Simulation summary

compound; symmetry; case; method; V/N [Å³/atom]; expt.
Ga4AlBN6; R3; under 8 GPa; AM05; 9.8; -
In3GaN2As2; Cmm2; -; rev-vdW-DF2; 20.8; -
GaAlP2; I-42d; -; GFN1-xTB (tight binding); 21.9; -
In3AlAs3Sb; Pm; -; hybrid DFT (HSE06); 28.6; -
TiMo2Si2C5; R3m; (0001) biaxial strain, ε = -1%; PET-OMAD-S (machine-learned potential); 11.5; -
Ga2In5P7; Imm2; -; hybrid DFT (HSE06); 24.1; -
MgCd4ZnSe6; P3m1; -; DFT (LDA); 26.3; -
B2 RhIn; -; -; DFT (PBEsol); 16.2; volume = 16.32 Å³/atom (diffraction)
AgCu2InS4; I-42m; -; BEEF-vdW; 21.6; -
LaYBi; Fmmm; -; DFT (r2SCAN); 31.0; -
CrTiAs2; P-3m1; -; hybrid DFT (HSE06); 17.1; -
CuAgB2S2Se2; C2; (010) biaxial strain, ε = -1.6%; PET-OMat-S (machine-learned potential); 16.6; -